Simulation summary

Compound  Symmetry  Case  Functional  Remark  Result  experimental value
SbTlF<sub>6</sub>  R-3  -  revTPSS  doubtful: it includes the strain energy of another functional's geometry  formation energy -2.24 eV per atom  -
MoRu4Co3  Cmm2  at 1.5 GPa  OFR2  -  magnetic moment 0.32 μB per atom  -
Hf<sub>5</sub>C<sub>4</sub>O  R-3m  -2% uniaxial strain along [11-20]  DFT (r2SCAN)  -  volume 12.3 Å³ per atom  -
Zr<sub>2</sub>PtNiSi<sub>2</sub>  R3m  -  DFT (r2SCAN)  -  electron effective mass 1.48 electron masses  -
InMoN<sub>2</sub>  Pmm2  -  PBEsol+DMFT  -  largest lasting moment of a d shell in the paramagnet 0.136 μB; largest instantaneous moment of a d shell 1.682 μB; mass enhancement of the quasiparticles 1.093  -
Ta<sub>5</sub>Al  Cmmm  +2.25% uniaxial strain along [010]  MACE-MPA-0 (machine-learned potential)  -  volume 17.8 Å³ per atom  -
LuOBr  Pmmn  -  rev-vdW-DF2  -  hole mass (harmonic mean over directions) 1.651 m_e  -
Mn<sub>4</sub>C  Pm-3m  -  LDA+SOC  doubtful: the cells may be in different spin or electronic states, so their differences needn't come from the stated change  magnetic moment 0.23 μB per atom  -
layered LiNbO<sub>2</sub>  -  -2.4% uniaxial strain along [11-20]  hybrid DFT (HSE06)  -  volume 9.3 Å³ per atom  unstrained LiNbO2 (P63/mmc): volume = 9.66 Å³/atom (diffraction)
Ga6PAs5  C2  +1% uniaxial strain along [100]  DFT (PBEsol)  -  electron effective mass 0.04 electron masses  -
Fe<sub>13</sub>Ge<sub>3</sub>  Pm-3m  +3% uniaxial strain along [111], other dimensions held  hybrid DFT (HSE06)  -  density of states within about 0.4 eV of the Fermi level 0.307 states/eV per atom; spin polarisation near the Fermi level -24.27 %; largest spin moment on one atom 3.169 μB  -
Pd  Fm-3m  +1.5% biaxial strain in the (111) plane, other dimensions held  DFT (r2SCAN)  -  density of states within about 0.2 eV of the Fermi level 2.248 states/eV per atom; mean Fermi velocity 2.806 10⁵ m/s; energy relative to the unstrained cell 8.154 meV/atom; mean in-plane stress, positive in tension 5.516 GPa  -
MgIn<sub>2</sub>SnO<sub>6</sub>  P-3m1  -  r2SCAN+D3(BJ)  -  formation energy -1.89 eV per atom  -
MnFePdNi<sub>5</sub>  Amm2  -  DFT (PBEsol)  -  bulk modulus 212 GPa  -
La3CuSnSe7  P63  +2% biaxial strain in the (0001) plane  PBEsol0  -  calculated smallest direct gap 3.042 eV  -
AgPd<sub>4</sub>Sn  F-43m  -  PBEsol+DMFT  -  largest lasting moment of a d shell in the paramagnet 0.043 μB; largest instantaneous moment of a d shell 0.676 μB; mass enhancement of the quasiparticles 1.071  -
Sr<sub>3</sub>Ru<sub>2</sub>S<sub>7</sub>  I4/mmm  -  MACE-MPA-0 (machine-learned potential)  -  lowest optical phonon at the zone centre (negative if imaginary) 28.75 cm⁻¹  -
MgHg3SeTe3  P3m1  -  PBEsol+D3(BJ)  doubtful: it includes the strain energy of another functional's geometry  formation energy -0.24 eV per atom  -
V<sub>2</sub>WMo<sub>2</sub>  R-3m  -  hybrid DFT (HSE06)  -  formation energy -0.13 eV per atom  -
Bi<sub>2</sub>S<sub>3</sub>  P31c  -  r2SCAN+rVV10  -  electron effective mass 0.25 electron masses  Bi2S3 (Pnma): electron mass = 0.76 m_e (polycrystal, 3.4e+19 carriers per cm³, 295 K)
KNa4Cl5  Immm  -  DFT (PBEsol)  -  shear modulus (Hill average) 13.42 GPa; Young's modulus (Hill average) 33.84 GPa; Poisson's ratio (Hill average) 0.261; longitudinal speed of sound in a polycrystal 4.388 km/s; transverse speed of sound in a polycrystal 2.496 km/s  -
SrCuO2  Cmcm  +2% uniaxial strain along [010], other dimensions held  DFT (PBEsol)  -  calculated band gap 0.00 eV  SrCuO2 (Cmcm): optical gap = 1.42 eV (roughly, for light polarised along the Cu–O chains, at 300 K, by optical absorption and photoreflectance, on a single crystal)
KTlBr<sub>2</sub>  R-3m  -  SevenNet-0 (machine-learned potential)  -  shear modulus (Hill average) 6.01 GPa; Young's modulus (Hill average) 15.57 GPa; elastic constant C11 19.78 GPa; elastic constant C12 8.08 GPa; elastic constant C13 10.10 GPa; elastic constant C33 18.51 GPa  -
Sr2MgO2I2  C2/m  -  PET-OMat-S (machine-learned potential)  -  volume 25.7 Å³ per atom  -
LaFeCN  P4/nmm  at 20 GPa  DFT (PBEsol)  -  density of states within about 0.2 eV of the Fermi level 0.388 states/eV per atom  -
Li<sub>2</sub>InBiCl<sub>6</sub>  R-3  -  DFT (PBEsol)  -  electron effective mass 0.72 electron masses  -
Cu<sub>4</sub>Zn<sub>3</sub>  Immm  at 5 GPa  DFT (r2SCAN)  -  density of states within about 0.2 eV of the Fermi level 0.252 states/eV per atom  -
ZrMoWO<sub>8</sub>  Cm  -0.75% uniaxial strain along [010]  evGW0@PBEsol  -  calculated smallest direct gap 5.000 eV  -
Ba2WGaO6  No. 225  -  optPBE-vdW  -  Poisson's ratio (Hill average) 0.281; longitudinal speed of sound in a polycrystal 5.804 km/s; transverse speed of sound in a polycrystal 3.201 km/s; elastic Debye temperature 447.9 K  -
SrNiYTaO6  F-43m, #216  -  PBEsol+U  -  magnetic moment 0.20 μB per atom  -
Nb<sub>2</sub>MnSe<sub>4</sub>  C2/m  spins ferromagnetic  AM05  -  magnetic moment 0.62 μB per atom  -
NaBrF  I4/mmm  -  SevenNet-0 (machine-learned potential)  -  volume 20.3 Å³ per atom  -